crystal  space group  system  expt.  theory  remark  top optical phonon [cm⁻¹]
Pb$_3$S$_2$Se$_3$Sn$_2$  #160  -  -  PBE  without LO-TO splitting  215
chalcopyrite CuGaSe2  I-42d  +1.6% biaxial strain in the (001) plane  unstrained CuGaSe2 (chalcopyrite, I-42d): highest zone-centre phonon = 273 cm⁻¹ (single crystal, E mode, Raman)  PBEsol  without LO-TO splitting  237
Sb$_2$Te$_3$ (antimony telluride)  -  nanosheet  -  PBE  without LO-TO splitting  169
L10 PdZn  #123  +2% [100] uniaxial strain, lateral dimensions fixed  -  PW91  without LO-TO splitting  180
diamond-cubic germanium  #227  -  highest zone-centre phonon = 300.5 cm⁻¹ (diamond cubic, 300 K, micro-Raman spectroscopy)  AM05  without LO-TO splitting  286
ordered Sn$_{0.5}$Ge$_{0.25}$Si$_{0.25}$  #156  -  -  PET-OMAD-S (machine-learned potential)  without LO-TO splitting  327
HfMoN$_2$  #187  -  -  PBE  without LO-TO splitting  494
TaSiAs  P4/nmm  -  TaSiAs (P4/nmm): highest zone-centre phonon = 420 cm⁻¹ (nanostructure, Raman)  PET-OMAD-S (machine-learned potential)  without LO-TO splitting  417
Fe$_6$MnPdPt$_2$  #99  -  -  PET-OMat-S (machine-learned potential)  without LO-TO splitting  268
ordered GaTe$_{0.5}$Se$_{0.5}$  #160  pressurized to 2 GPa  -  MACE-MPA-0+D3(BJ) (machine-learned potential)  without LO-TO splitting  282
GaTe (gallium telluride)  -  nanosheet, strained +3% along both in-plane axes  -  PBE  without LO-TO splitting  268
MoSe$_2$ (molybdenum diselenide)  -  nanosheet, strained +3% along both in-plane axes  -  Stillinger-Weber (force field)  without LO-TO splitting  404
BInSb$_2$  #115  under biaxial strain of +1% in the (001) plane  -  PET-OMAD-S (machine-learned potential)  without LO-TO splitting  483
wurtzite InAs  P63mc  -  InAs (P63mc): highest zone-centre phonon = 217.2 cm⁻¹ (nanostructure, 78 K, Raman scattering)  GFN1-xTB (tight binding)  without LO-TO splitting  232
trigonal tellurium  -  under biaxial strain of +3% in the (0001) plane  unstrained Te (P3221): highest zone-centre phonon = 141 cm⁻¹ (Raman at room temperature)  PBE+D3(BJ)  without LO-TO splitting  128
cubic zirconia  #225  pressurized to 6 GPa  ZrO2 (monoclinic, P21/c) at ambient pressure: highest zone-centre phonon = 753 cm⁻¹ (powder, Raman spectroscopy)  PBEsol  without LO-TO splitting  586
B3InN2As2  P3m1  -  -  GFN1-xTB (tight binding)  without LO-TO splitting  870
IrSn$_2$  #225  pressurized to 1 GPa  -  PET-OMat-S (machine-learned potential)  without LO-TO splitting  142
P$_2$ScY  #123  -  -  PBEsol  without LO-TO splitting  337
CuSn$_2$  #225  -  -  PET-OMat-S (machine-learned potential)  without LO-TO splitting  123
zinc blende Si$_{0.5}$Ge$_{0.5}$  -  +2% [111] uniaxial strain  Si0.5Ge0.5 (diamond-type random alloy, Fd-3m): highest zone-centre phonon = 490 cm⁻¹ (film, 300 K, Raman scattering)  PBEsol  without LO-TO splitting  407
BiSbSe$_4$Sn  -  nanosheet  -  PBE  without LO-TO splitting  186
Bi$_6$PbS$_{10}$  #166  -  -  PET-OMat-S+D3(BJ) (machine-learned potential)  without LO-TO splitting  264
MoPtS$_4$  #10  -  -  PBE+D3(BJ)  without LO-TO splitting  352
HfNiSi  #216  -  -  SCAN  without LO-TO splitting  309
Al$_6$As$_5$P  #156  -  -  GFN1-xTB (tight binding)  without LO-TO splitting  420
Hg$_2$MgSeTe$_2$  #156  -  -  r2SCAN  without LO-TO splitting  291
KScZr2O6  Amm2  -  -  SevenNet-l3i5 (machine-learned potential)  without LO-TO splitting  759
Li3Au  Fm-3m  -  -  PET-MAD-S 1.6 (machine-learned potential)  without LO-TO splitting  384
Zn4As2S  P3m1  -  -  PBEsol  without LO-TO splitting  385
SrHgPBr  Pmm2  -2% uniaxial strain along [001]  -  PBE  without LO-TO splitting  328
AsBiK$_4$Zn  #160  -  -  PET-OMAD-S (machine-learned potential)  without LO-TO splitting  302